DFT results

Mg₄Zn₃O₇ (I4/mmm), (001)-plane biaxial strain: -3%
functional: r²SCAN
lattice parameter a: 2.900 angstrom
cell length c: 30.54 angstrom
mass density: 5.239 g/cm3
average distance from each atom to its closest neighbor: 2.051 angstrom
min. Zn–1NN distance: 2.051 angstrom
maximum first-shell bond length around zinc: 2.261 angstrom

CuAu₅As₂ (I4/mmm)
functional: r²SCAN
remark: doubtful: the cell and its end members may not have kept one structure
ΔE_mix vs. Pm3̄m Cu₃As and Pm3̄m Au₃As: -1.200 meV per atom

InS (R3m), (0001)-plane biaxial strain: -1.2%
functional: HSE06+D3(BJ)
computed VBM–CBM gap: 1.94 eV
experiment: unstrained InS (β, orthorhombic, Pnnm): band gap 2.07 eV (indirect)

HgGaCl (P3m1)
functional: HSE
computed VBM–CBM gap: 1.22 eV

CsNa2Sb (R-3m)
functional: r²SCAN
conduction-band effective mass: 0.16 m0

Ca₂Mg₂AsS₂Cl (Imm2)
functional: HSE03
V/N: 21.9 A^3/atom

VS₂ (P6₃mc)
functional: r2SCAN+rVV10
remark: not the ground state; doubtful
lowest zone-centre optic mode frequency (negative when imaginary): 31.00 cm-1

ordered ZnTe₀.₅Se₀.₅ (Cm), (001)-plane biaxial strain: +1.6%
functional: Stillinger-Weber (force field)
E_strain: 1.681 meV per atom
average in-plane stress (tensile positive): 0.521 GPa

γ-TeO2 (P212121), +4.5% shear strain between [010] and [001]
functional: r²SCAN
E_strain: 4.659 meV per atom
σ_shear: 2.083 GPa

Ca₃Zn₂Ga (P4/mmm), (100)-plane biaxial strain: +1%
functional: HSE
lowest zone-centre optic mode frequency (negative when imaginary): 79.26 cm-1

hexagonal BN
functional: LDA
V/N: 8.7 A^3/atom
experiment: volume 9.04 Å³/atom (diffraction)

SrAlSi (P4/nmm), in the unit cell of CaAlSi
functional: GGA-PBEsol
c-axis resistivity–mean free path product: 20.68 10⁻¹⁶ Ω m²